C10H6Br4Cl2CoN2 [P-4b2, No. 117]
functional: r2SCAN+rVV10
band gap pressure coefficient: -29.7 meV/GPa
calculated derivative of the band gap with respect to ln V: 0.56 eV
calculated direct-gap volume deformation potential aV: 0.56 eV
log-log slope of magnetic moment versus volume: 0.02
inverse volume compressibility: 19.0 GPa

LiZrCoSn [F-43m, No. 216]
functional: r2SCAN
band gap pressure coefficient: 12.0 meV/GPa
calculated derivative of the band gap with respect to ln V: -1.52 eV
calculated direct-gap volume deformation potential aV: -1.94 eV
inverse volume compressibility: 127 GPa

FeIn2TiO6 [P1, No. 1]
functional: r2SCAN+U
band gap pressure coefficient: -1.6 meV/GPa
calculated derivative of the band gap with respect to ln V: 0.27 eV
calculated direct-gap volume deformation potential aV: 0.10 eV
log-log slope of magnetic moment versus volume: 0.04
inverse volume compressibility: 166 GPa

CsFeF4 [P4/nmm, No. 129]
functional: r2SCAN+U
band gap pressure coefficient: -15.4 meV/GPa
calculated derivative of the band gap with respect to ln V: 0.69 eV
calculated direct-gap volume deformation potential aV: 0.69 eV
log-log slope of magnetic moment versus volume: 0.01
inverse volume compressibility: 45.1 GPa

NdPO4 [P6222]
functional: r2SCAN
remark: 4f levels left out
band gap pressure coefficient: 51.1 meV/GPa
calculated derivative of the band gap with respect to ln V: -5.38 eV
calculated direct-gap volume deformation potential aV: -5.38 eV
inverse volume compressibility: 105 GPa
experiment: NdPO4 (P21/c): bulk modulus 127 GPa (polycrystal)

CaRu2O6 [Pnma, No. 62]
functional: r2SCAN
band gap pressure coefficient: -2.1 meV/GPa
calculated derivative of the band gap with respect to ln V: 0.31 eV
calculated direct-gap volume deformation potential aV: 0.31 eV
log-log slope of magnetic moment versus volume: 0.29
inverse volume compressibility: 151 GPa

orthorhombic GeS2 [Fdd2]
functional: r2SCAN+rVV10
band gap pressure coefficient: -6.2 meV/GPa
calculated derivative of the band gap with respect to ln V: 0.13 eV
calculated direct-gap volume deformation potential aV: 0.27 eV
inverse volume compressibility: 20.4 GPa
experiment: GeS2 (amorphous): bulk modulus 13.5 GPa

K2Ag4S3 [C2/m]
functional: r2SCAN
band gap pressure coefficient: 1.0 meV/GPa
calculated derivative of the band gap with respect to ln V: -0.04 eV
calculated direct-gap volume deformation potential aV: -0.04 eV
inverse volume compressibility: 37.6 GPa

monazite europium phosphate
functional: r2SCAN
band gap pressure coefficient: 23.3 meV/GPa
calculated derivative of the band gap with respect to ln V: -2.68 eV
calculated direct-gap volume deformation potential aV: -2.73 eV
log-log slope of magnetic moment versus volume: 0.19
inverse volume compressibility: 115 GPa
experiment: bulk modulus 127 GPa (polycrystal)

MnCr2SnO6 [R3, No. 146]
functional: r2SCAN+U
band gap pressure coefficient: 12.7 meV/GPa
calculated derivative of the band gap with respect to ln V: -2.49 eV
calculated direct-gap volume deformation potential aV: -0.11 eV
log-log slope of magnetic moment versus volume: 0.20
inverse volume compressibility: 196 GPa

Tb2Cu(SO4)2(TeO3)2 [P-1, No. 2]
functional: r2SCAN
remark: 4f levels left out; 4f moments left out
band gap pressure coefficient: 36.3 meV/GPa
calculated derivative of the band gap with respect to ln V: -2.09 eV
calculated direct-gap volume deformation potential aV: -2.11 eV
log-log slope of magnetic moment versus volume: -0.08
inverse volume compressibility: 57.7 GPa

C3H9Cl4SSb [C2/c, No. 15]
functional: r2SCAN+rVV10
band gap pressure coefficient: -128 meV/GPa
calculated derivative of the band gap with respect to ln V: 1.80 eV
calculated direct-gap volume deformation potential aV: 1.75 eV
inverse volume compressibility: 14.1 GPa

TlBiP2S6 [P21, No. 4]
functional: r2SCAN
band gap pressure coefficient: -152 meV/GPa
calculated derivative of the band gap with respect to ln V: 2.64 eV
calculated direct-gap volume deformation potential aV: 3.13 eV
inverse volume compressibility: 17.3 GPa

Ag2CdSiSe4 [I-42m, No. 121]
functional: r2SCAN+rVV10
band gap pressure coefficient: 49.3 meV/GPa
calculated derivative of the band gap with respect to ln V: -2.87 eV
calculated direct-gap volume deformation potential aV: -2.42 eV
inverse volume compressibility: 58.1 GPa

Sr2Pb2SmCu3O8 [P4/mmm, No. 123]
functional: r2SCAN
remark: 4f levels left out; 4f moments left out
band gap pressure coefficient: -1.8 meV/GPa
calculated derivative of the band gap with respect to ln V: 0.20 eV
calculated direct-gap volume deformation potential aV: -3.13 eV
log-log slope of magnetic moment versus volume: 0.28
inverse volume compressibility: 112 GPa

C10H11ClN2O2S [P-1]
functional: r2SCAN+rVV10
band gap pressure coefficient: -75.1 meV/GPa
calculated derivative of the band gap with respect to ln V: 0.86 eV
calculated direct-gap volume deformation potential aV: 0.76 eV
inverse volume compressibility: 11.4 GPa

Ca2PbO4 [Pbam]
functional: r2SCAN
band gap pressure coefficient: 22.9 meV/GPa
calculated derivative of the band gap with respect to ln V: -2.68 eV
calculated direct-gap volume deformation potential aV: -3.61 eV
inverse volume compressibility: 117 GPa

protactinium oxytribromide [C2/m, No. 12]
functional: r2SCAN+rVV10
band gap pressure coefficient: -14.5 meV/GPa
calculated derivative of the band gap with respect to ln V: 0.24 eV
calculated direct-gap volume deformation potential aV: 0.11 eV
inverse volume compressibility: 16.8 GPa

AgCuSbO4 [Imma, No. 74]
functional: r2SCAN
band gap pressure coefficient: 10.1 meV/GPa
calculated derivative of the band gap with respect to ln V: -1.18 eV
calculated direct-gap volume deformation potential aV: -1.63 eV
log-log slope of magnetic moment versus volume: 0.06
inverse volume compressibility: 117 GPa

Sr3LaFe2O8 [Amm2, No. 38]
functional: r2SCAN+U
band gap pressure coefficient: -4.6 meV/GPa
calculated derivative of the band gap with respect to ln V: 0.62 eV
calculated direct-gap volume deformation potential aV: -1.64 eV
log-log slope of magnetic moment versus volume: 0.06
inverse volume compressibility: 135 GPa

manganite (manganese oxyhydroxide)
functional: r2SCAN+U
band gap pressure coefficient: -27.4 meV/GPa
calculated derivative of the band gap with respect to ln V: 2.84 eV
calculated direct-gap volume deformation potential aV: 3.00 eV
log-log slope of magnetic moment versus volume: 0.17
inverse volume compressibility: 104 GPa
experiment: bulk modulus 98 GPa (powder, synchrotron X-ray diffraction in a diamond anvil cell)

Ag3TaF8 [C222, No. 21]
functional: r2SCAN+rVV10
band gap pressure coefficient: -130 meV/GPa
calculated derivative of the band gap with respect to ln V: 1.88 eV
calculated direct-gap volume deformation potential aV: 1.89 eV
inverse volume compressibility: 14.4 GPa

Sr3CoScO6 [R-3c]
functional: r2SCAN+U
band gap pressure coefficient: 6.6 meV/GPa
calculated derivative of the band gap with respect to ln V: -0.85 eV
calculated direct-gap volume deformation potential aV: -1.07 eV
inverse volume compressibility: 130 GPa

Nd2Te4O11 [C2/c, No. 15]
functional: r2SCAN
remark: 4f levels left out
band gap pressure coefficient: -25.0 meV/GPa
calculated derivative of the band gap with respect to ln V: 1.23 eV
inverse volume compressibility: 49.4 GPa

CaRe2O8 [P-3m1]
functional: r2SCAN+rVV10
band gap pressure coefficient: -61.9 meV/GPa
calculated derivative of the band gap with respect to ln V: 1.27 eV
calculated direct-gap volume deformation potential aV: 1.92 eV
inverse volume compressibility: 20.5 GPa

Hf2Pd2AlBi [I-42d, No. 122]
functional: r2SCAN
band gap pressure coefficient: 8.2 meV/GPa
calculated derivative of the band gap with respect to ln V: -1.02 eV
calculated direct-gap volume deformation potential aV: -1.02 eV
inverse volume compressibility: 125 GPa

FeRuP4 [P2/m, No. 10]
functional: r2SCAN
band gap pressure coefficient: -2.7 meV/GPa
calculated derivative of the band gap with respect to ln V: 0.51 eV
calculated direct-gap volume deformation potential aV: -0.82 eV
inverse volume compressibility: 189 GPa

Sr3Fe3N5 [P-1, No. 2]
functional: r2SCAN
band gap pressure coefficient: -10.4 meV/GPa
calculated derivative of the band gap with respect to ln V: 1.05 eV
calculated direct-gap volume deformation potential aV: 0.81 eV
log-log slope of magnetic moment versus volume: 0.55
inverse volume compressibility: 100 GPa

C14H20N2O [P-1, No. 2]
functional: r2SCAN+rVV10
band gap pressure coefficient: -39.4 meV/GPa
calculated derivative of the band gap with respect to ln V: 0.48 eV
calculated direct-gap volume deformation potential aV: 0.23 eV
inverse volume compressibility: 12.1 GPa

Ba2LaTaO6 [P21/c]
functional: r2SCAN
band gap pressure coefficient: 12.4 meV/GPa
calculated derivative of the band gap with respect to ln V: -1.63 eV
calculated direct-gap volume deformation potential aV: -3.13 eV
inverse volume compressibility: 131 GPa

Na2BaPa2O7 [I4/mmm, No. 139]
functional: r2SCAN
band gap pressure coefficient: 5.6 meV/GPa
calculated derivative of the band gap with respect to ln V: -0.44 eV
calculated direct-gap volume deformation potential aV: -0.17 eV
inverse volume compressibility: 78.3 GPa

SrAu2F8 [I-4]
functional: r2SCAN
band gap pressure coefficient: 9.0 meV/GPa
calculated derivative of the band gap with respect to ln V: -0.25 eV
calculated direct-gap volume deformation potential aV: -0.25 eV
inverse volume compressibility: 27.2 GPa